First-principles data

[HSE06] Hg3ZnTe4 (space group Amm2): computed energy gap = 0.32 eV
[HSEsol] Na2Cd2AsP (space group P-4m2): computed energy gap = 0.44 eV
[HSE06] SnCd2La5 (space group I4/mcm), -2.4% biaxial strain in the (001) plane: computed energy gap = 0.00 eV
[TM] Pb3Ge2Sn (space group I-4m2), -2.25% biaxial strain in the (001) plane: computed energy gap = 0.00 eV
[rVV10] Bi2SbGaS6 (space group R3m), at 6 GPa (remark: doubtful: the gap is so narrow that the bands may be crossed or inverted): computed energy gap = 0.09 eV
[QSGW] pyrite-type GeN2 (space group Pa-3), +1% biaxial strain in the (001) plane, other dimensions held: computed energy gap = 4.39 eV
[DD-r2SCANH+SOC] C5H4Cl2OS2 (space group C2/c): computed energy gap = 5.44 eV
[rev-vdW-DF2] HgI (dimercury diiodide) (space group I4/mmm), at 1 GPa: computed energy gap = 0.88 eV; vs experiment: HgI (I4/mmm): band gap = 2.37 eV (at 300 K, by optical absorption, on a single crystal)
[LDA] Cd2Ni3Pd3 (space group Pmmm): computed energy gap = 0.00 eV
[WC+SOC] AgPt5Se (space group P4/mmm): computed energy gap = 0.00 eV
[HSE06] CdMgO2 (space group P4/mmm): computed energy gap = 1.86 eV
[HSE06] hexagonal chromium disilicide, -1.5% biaxial strain in the (0001) plane: computed energy gap = 1.44 eV; vs experiment: unstrained CrSi2 (hexagonal C40, P6222): band gap = 0.4 eV (quoted from earlier experiments)
[LDA (VWN)] TlOBr (space group Pmmn): computed energy gap = 0.56 eV
[DD-r2SCANH] SnTi2PbO6 (space group Amm2), -1% uniaxial strain along [100]: computed energy gap = 2.93 eV
[HSE06] Mn2PbCl6 (space group P-31m), +2% uniaxial strain along [0001]: computed energy gap = 4.09 eV
[HISS+SOC] zinc-blende magnesium selenide, +1.12% shear strain between [001] and [110]: computed energy gap = 3.91 eV; vs experiment: unstrained MgSe (zinc blende, F-43m): band gap = 4.05 eV (300 K)